Benchmark for Te2I (Pnma)

Volume: calculated: r2SCAN+rVV10 37.07 Å³/atom | lab: 35.98 Å³/atom (diffraction)
Density: calculated: r2SCAN+rVV10 5.71 g/cm³ | lab: 5.86 g/cm³ (single crystal, observed density, direct density measurement); 5.88 g/cm³ (orthorhombic)